DFT results

According to r2SCAN meta-GGA, CaLaInSn (space group F4̄3m, cubic) has a lowest optical phonon at the zone centre (negative if imaginary) of 102.2 cm⁻¹.

According to DFT (PBEsol), BaAsO₃ (space group R3m, rhombohedral) has a lowest optical phonon at the zone centre (negative if imaginary) of 22.87 cm⁻¹, a mean electronic relative permittivity of 3.953 and a long-wavelength refractive index (mean over directions) of 1.988.

At the DFT (PBEsol) level, CsRb₂KS₂ (space group P4̄m2, tetragonal) (uniaxial strain ∥ [100]: +1.2%) shows a lowest optical phonon at the zone centre (negative if imaginary) of 45.70 cm⁻¹, a mean electronic relative permittivity of 3.348 and a long-wavelength refractive index (mean over directions) of 1.830.

According to r2SCAN meta-GGA, InMoO4F (space group C2/m) (-3% uniaxial strain along [001]) has a lowest optical phonon at the zone centre (negative if imaginary) of 22.15 cm⁻¹, a mean electronic relative permittivity of 2.951 and a long-wavelength refractive index (mean over directions) of 1.718.

At the r2SCAN meta-GGA level, MgCd4S3Te2 (space group R3m) shows a lowest optical phonon at the zone centre (negative if imaginary) of 22.99 cm⁻¹.

At the DFT (PBEsol) level, GaAl₂As₂Sb (space group Imm2, orthorhombic) shows a lowest optical phonon at the zone centre (negative if imaginary) of 66.06 cm⁻¹.

At the PET-OMAD-S (machine-learned potential) level, Ba₄PBiO (space group I4mm, tetragonal) shows a lowest optical phonon at the zone centre (negative if imaginary) of 21.44 cm⁻¹.

At the GFN1-xTB (tight binding) level, TiMoS₃Se (space group P3m1, trigonal) (remark: doubtful: it relaxed to a cell whose proportions differ from the given one's by over 8%) shows a lowest optical phonon at the zone centre (negative if imaginary) of 10.96 cm⁻¹.

According to rev-vdW-DF2, Zr₃C₂ (space group P3̄m1, trigonal) ((112̄0) biaxial strain, ε = +1.5%) has a lowest optical phonon at the zone centre (negative if imaginary) of 117.4 cm⁻¹.

According to optPBE-vdW, Y₂PdAg (space group P4/mmm, tetragonal) ((110) biaxial strain, ε = -1%) has a lowest optical phonon at the zone centre (negative if imaginary) of 77.75 cm⁻¹.

According to DFT (PBEsol), Fe₅Ga (space group C2/m, monoclinic) (uniaxial strain ∥ [010]: +1.6%) has a lowest optical phonon at the zone centre (negative if imaginary) of 128.3 cm⁻¹.

At the DFT (PBEsol) level, C (space group Fd3̄m, cubic) (uniaxial strain ∥ [111]: +1.2%) shows a lowest optical phonon at the zone centre (negative if imaginary) of 1274 cm⁻¹, a mean lattice thermal conductivity at 300 K of 2229 W/(m K), a lattice thermal conductivity across the c axis at 300 K of 2240 W/(m K), a lattice thermal conductivity along the c axis at 300 K of 2206 W/(m K) and a mean lattice thermal conductivity at 300 K with a single isotope of each element of 3084 W/(m K). Experimentally, unstrained C (Fd-3m) has a thermal conductivity of 2200 W/(m K) (300 K). Experimentally, unstrained C (diamond, Fd-3m) has a thermal conductivity of 2000 W/(m K) (293 K).

At the r2SCAN meta-GGA level, TaPd₅ (space group Cmmm, orthorhombic) ((010) biaxial strain, ε = +0.8%) shows a lowest optical phonon at the zone centre (negative if imaginary) of 96.09 cm⁻¹.

At the r2SCAN meta-GGA level, SrV2PdSe8 (space group P-3) shows a lowest optical phonon at the zone centre (negative if imaginary) of 20.35 cm⁻¹.

According to HSE06+D3, Ge₃H₁₂GaN (space group R3m, rhombohedral) has a lowest optical phonon at the zone centre (negative if imaginary) of -53.12 cm⁻¹.

At the DFT (PBEsol) level, B₂NP (space group P4̄m2, tetragonal) ((110) biaxial strain, ε = -1.5%) shows a lowest optical phonon at the zone centre (negative if imaginary) of 254.7 cm⁻¹.